Simulation summary

When a freestanding sheet of WS2 in No. 194 (2L) is calculated with hybrid DFT (HSE06), the ionization potential is 5.66 eV. Measurements on WS2 (R3m) find an ionisation energy of 5.74 eV (film, 1 layer).

When β-SrSi2 is calculated with DFT (r2SCAN), the N(E) within ~0.4 eV of E_F is 0.285 states/eV per atom.

We ran DFT-PBEsol on a sheet of SnCuO2 and found that its vacuum work function is 5.17 eV.

We ran hybrid DFT (HSE06) on MgZnSiO4 in No. 24 and found that its calculated band gap is 5.36 eV.

When Sn3S4TeSe in No. 156 is calculated with PBE+D3(BJ), the calculated band gap is 0.00 eV.

When a gallium atom occupying a zinc lattice site (Ga_Zn) (site 1 of 4) in MgZn2O3 in No. 156 (Ga doping level: 8.33%) is calculated with DFT-PBE, the calculated widest band gap in the vicinity of the Fermi level is 0.776 eV and the calculated gap between the highest occupied and lowest unoccupied levels is 0.000 eV. Experimentally, MgZn2O3 (alloy, P63mc) has a band gap of 3.99 eV (film, optical transmission).

We ran DFT-PBEsol on Lu4Ag2LiCuS8 in No. 8 and found that its cell volume per atom is 20.4 A^3/atom.

When a (0 1 0)-oriented surface of SnSiO4 in No. 65 (9.7-Å-thick slab) is calculated with PBE0@PBE, the calculated smallest direct gap is 3.896 eV.

We ran PBE+D3(BJ) on C substituting for N (site 1 of 4) in Ga3AlN4 in P3m1 (1 in 16) (remark: doubtful: it includes the strain energy of another functional's geometry) and found that its substitutional energy is 3.84 eV.

We ran DFT-PBE on the (001) surface of Co3NiSi4 in P21 (8.9 Å film) and found that its nearest-neighbor distance averaged over all atoms is 2.314 Å, its geometric slab thickness excluding atomic radii is 7.374 Å and its shortest interatomic distance is 2.288 Å.

When neutral hydrogen in an interstitial position (H_i) in rock-salt VC in No. 225 (periodic cell with 32 atoms) is calculated with DFT-PBE, the N(E) within ~0.4 eV of E_F is 0.494 states/eV per atom.

When a neutral silicon vacancy (V_Si) (10-fold site) in Ta5Si3 in No. 69 (periodic cell with 32 atoms) is calculated with DFT (LDA), the N(E) within ~0.4 eV of E_F is 0.371 states/eV per atom.

When AsPTe3 in C2/m is calculated with r2SCAN+D3(BJ), the average interlayer spacing is 7.253 Å.

We ran DFT-PBE on MgGeO3 in C2/m (remark: doubtful) and found that its hole effective mass (harmonic mean over directions) is 1.313 m_e.

We ran r2SCAN+SOC on IrCuAl2 in No. 67 and found that its N(E) within ~0.4 eV of E_F is 0.069 states/eV per atom.

We ran DFT-PBE on TaVNb2O10 in No. 1 and found that its crystallographic density D_x is 4.962 g cm⁻³, its nearest-neighbor distance averaged over all atoms is 1.815 Å, its lattice constant a is 5.514 Å, its unit cell dimension b is 5.515 Å, its cell parameter along the c axis is 6.640 Å and its mean Ta–neighbor distance (6 nearest neighbors) is 2.045 Å.

We ran PBE0 on InGa2Al2As5 in No. 44 and found that its calculated widest band gap in the vicinity of the Fermi level is 1.871 eV and its calculated gap between the highest occupied and lowest unoccupied levels is 1.871 eV.

We ran DFT-PBE on a (1 0 0)-oriented surface of SrNi2Ge2 in No. 139 (4.1-Å-thick slab) and found that its calculated band gap is 0.00 eV. Experiment gives bulk SrNi2Ge2 (ThCr2Si2 type, I4/mmm) a band gap of 0 eV (a metal, no gap).

We ran DFT-PBEsol on a (110) film of TiAl (about 8 Å thick ({100} on the underlying cubic axes)) and found that its vacuum work function is 4.11 eV.

When a (10-10)-oriented surface of Fe2Si in No. 164 (6.8-Å-thick slab) is calculated with DFT-PBE, the magnetic moment is 1.13 μ_B/atom.

When a freestanding sheet of Y4C4IBr3 is calculated with DFT-PBE, the N(E) within ~0.4 eV of E_F is 0.246 states/eV per atom.

We ran DFT (LDA) on the (110) surface of MgCd in Pmma (8.2 Å film) (remark: doubtful: it includes the strain energy of another functional's geometry) and found that its surface energy per unit area is 0.67 J m-2.

We ran PET-OMat-S (machine-learned potential) on a neutral hafnium antisite on the zirconium site (Hf_Zr) in ZrHfN2 in No. 123 (32-atom supercell, elemental reference states) and found that its defect formation enthalpy ΔH_f is -0.04 eV.

We ran DFT-PBEsol on a freestanding sheet of SnPt2S2Te4 and found that its heat of formation is -0.27 eV atom⁻¹.

When a neutral native gallium interstitial (Ga_i) in GaP in No. 166 (Ga-rich limit, 28-atom supercell) is calculated with PET-MAD-S 1.6+D3(BJ) (machine-learned potential), the defect formation enthalpy ΔH_f is 2.91 eV.

When a (1 0 0)-oriented surface of AuCuAl2 in No. 11 (12.4-Å-thick slab) is calculated with RPBE (remark: doubtful: it includes the strain energy of another functional's geometry), the surface energy per unit area is 1.13 J m-2.

When a neutral sulfur vacancy (V_S) (site 3 of 6) in TiSnTaS6 in No. 156 (periodic cell with 36 atoms) is calculated with PBE+D3(BJ), the N(E) within ~0.4 eV of E_F is 0.276 states/eV per atom.

When a (0 1 0)-oriented surface of CoFe in No. 11 (8.0-Å-thick slab) is calculated with DFT-PBE, the N(E) within ~0.2 eV of E_F is 0.938 states/eV per atom, the electron spin polarization in an energy window around E_F is -69.17 % and the largest local magnetic moment (spin contribution) is 2.814 μ_B.

We ran rev-vdW-DF2 on a sheet of PbSe and found that its electron affinity (EA) is 3.27 eV.

We ran LAK on a freestanding sheet of 1T-SnSe2 (4L) and found that its ionization potential is 6.23 eV.

We ran DFT-PBEsol on Cl substituting for O (next to 2 P) in ZrP2O7 in Pa-3 (1 in 28) and found that its calculated widest band gap in the vicinity of the Fermi level is 2.764 eV and its calculated gap between the highest occupied and lowest unoccupied levels is 0.579 eV.

When MgGeTi2O6 in No. 146 is calculated with DFT (r2SCAN), the electron effective mass is 2.69 m_e.